Calculated properties

Calculations on Ni3AuIn2 in P6/mmm, hexagonal with LDA yield a near-Fermi-level density of states (DOS, window half-width ≈ 0.2 eV) of 0.765 states/eV per atom, a Hill shear modulus of 48.55 GPa, an E_Hill of 130.7 GPa, an elastic stiffness c11 of 220.0 GPa, an elastic stiffness c12 of 138.2 GPa and an elastic stiffness c13 of 79.63 GPa.

Calculations on Ge6SiC in P3m1, trigonal (biaxially strained by -3.6% in the (0001) plane) with r2SCAN yield a lattice strain Δd/d_0 of the (0001) planes of 1.298 %.

With MS-B86bl, we obtain for Cs2TlCrF6 in Fm-3m a magnetic moment of 0.30 Bohr magnetons per atom.

Calculations on YZn2Tl in Cmcm, orthorhombic with PET-OMAD-S (machine-learned potential) (remark: without LO-TO splitting) yield a highest phonon wavenumber at q = 0 (without LO–TO splitting) of 214 cm⁻¹.

With HSE06, we obtain for Ba3Mn2O5 in Immm a largest atomic spin magnetic moment of 3.594 Bohr magnetons.

With PET-OMat-S (machine-learned potential), we obtain for Pt2NiAl3 in P-4m2, tetragonal a lowest optical phonon frequency at Γ (imaginary shown as negative) of 87.19 cm⁻¹.

Calculations on Fe6C3N2 in R-3m, rhombohedral (at p = 4 GPa) with r2SCAN yield a unit-cell parameter a of 3.162 Å, a lattice constant c of 33.95 Å, a ρ_calc of 6.766 g/cm³, an average nearest-neighbor distance ⟨d_NN⟩ of 1.823 Å, a minimum first-shell coordination distance d_min of C of 1.826 Å and a first-shell C bond distance (max.) of 1.992 Å.

With PBEsol, we obtain for ScMnPd6 in P4/mmm, tetragonal a magnetic moment of 0.51 Bohr magnetons per atom.

With SCAN, we obtain for Ba2In2O5 in Ima2 (remark: doubtful) a m_h* (harmonic average over directions) of 0.714 m₀.

With HSE06@PBE, we obtain for Cd5ZnS3Se3 in P3m1, trigonal (biaxially strained by -2.25% in the (10-10) plane) a calculated minimum direct energy gap of 1.515 eV.

With PET-OMat-S (machine-learned potential), we obtain for Zr8FeCoZn2 in I4/mmm, tetragonal an E_f of -0.17 eV atom⁻¹.

With r2SCAN, we obtain for ordered Sc0.2In0.6Al0.2N in R3m, rhombohedral a Debye temperature from elastic constants of 437.9 K.

Calculations on Pt3Fe3Cu2 in Cmmm, orthorhombic with TM yield a calculated bandgap energy of 0.00 eV.

With rVV10, we obtain for ordered NbBr3.5Cl0.5 in Cm, monoclinic an atomic volume of 28.4 Å3/atom.

With PBEsol, we obtain for TiAl3-type VPt3 a longitudinal acoustic velocity (polycrystalline average) of 4.926 km s⁻¹, a transverse elastic wave velocity in the polycrystal of 2.604 km s⁻¹ and a Debye temperature from elastic constants of 356.2 K.

Calculations on ordered Mg0.5Zn0.5GaAlO4 in Imm2, orthorhombic (-1.5% biaxial strain in (001), no Poisson relaxation) with HSE06 yield a calculated minimum direct energy gap of 5.723 eV, a median photon energy hν for optical transitions of 13.96 eV, a strain energy per atom of 6.469 meV/atom and a mean in-plane normal stress in the tension-positive convention of -6.779 GPa.

With LDA, we obtain for CuRh2Te4 in Fd-3m, cubic a calculated bandgap energy of 0.00 eV.

With PBEsol, we obtain for CaPbF6 in R-3, rhombohedral an effective mass of electrons of 0.61 m₀.

With vdW-DF2, we obtain for Au2CuIn4 in C2/m (at 1 GPa) a calculated bandgap energy of 0.00 eV.

Calculations on Ba2CdSb2 in Cmc21, orthorhombic with mTASK yield an effective mass of electrons of 0.34 m₀.

With HSE06, we obtain for ZrB2C in R-3m, rhombohedral (at the lattice parameters of UB2C) a calculated bandgap energy of 0.00 eV.

Calculations on cubic KNbO3 ([001] axis strained uniaxially by -0.5%) with r2SCAN+D3(BJ)-ATM yield a strain energy per atom of 0.410 meV/atom and a tension-positive uniaxial stress of -2.084 GPa.

Calculations on BaBF5 in Pmn21, orthorhombic (biaxially strained by +0.5% in the (001) plane) with r2SCAN yield an effective mass of electrons of 0.59 m₀.

With HSE06, we obtain for Zr2Ir3CuSi4 in P-4m2 (+1% biaxial strain in the (001) plane) a near-Fermi-level density of states (DOS, window half-width ≈ 0.2 eV) of 0.344 states/eV per atom, a strain energy per atom of 1.358 meV/atom and a mean in-plane normal stress in the tension-positive convention of 1.402 GPa.

Calculations on C4H4GaI3N2 in P-1, triclinic (biaxially strained by -0.8% in the (001) plane) with rVV10 yield an atomic volume of 19.0 Å3/atom. In experiments on unstrained C4H4GaI3N2 (P-1), the volume is 19.56 Å³/atom (123 K, diffraction).

Calculations on Ni3Cu2 in R-3m, rhombohedral with PBEsol+DMFT yield a largest local d moment surviving at long times in the paramagnet of 0.322 Bohr magnetons, a largest unscreened (instantaneous) d-shell local moment of 1.033 Bohr magnetons and a mass enhancement m*/m of 2.168.

Calculations on NbTaC2 in P3m1 with vdW-DF-cx yield a calculated bandgap energy of 0.00 eV.

With PET-OMAD-S (machine-learned potential), we obtain for YSbS in P4/nmm, tetragonal a Debye temperature from elastic constants of 312.5 K.

Calculations on SeO2 in Pmc21, orthorhombic with r2SCAN+D4 yield an absorption edge at α = 10 μm⁻¹ of 4.600 eV, an optical reflectivity at a wavelength of 589 nm of 12.26 %, a refractive index at 589 nm of 2.078, an imaginary part of the refractive index at 589 nm of 0.000, a refractive index at 193 nm of 2.179 and an imaginary part of the refractive index at 193 nm of 1.235. Experiment gives SeO2 (P42/mbc) a refractive index of 1.76 (at 589 nm).

With r2SCAN, we obtain for SrPt4Sb6 in C2/c, monoclinic an E_f of -0.70 eV atom⁻¹.

Calculations on C5H5Br5 in P21/c, monoclinic with PET-OMAD-S+D3(BJ) (machine-learned potential) yield a lowest optical phonon frequency at Γ (imaginary shown as negative) of 27.43 cm⁻¹.

With PBEsol, we obtain for MgHf3N4 in I4/mmm, tetragonal an atomic volume of 11.1 Å3/atom.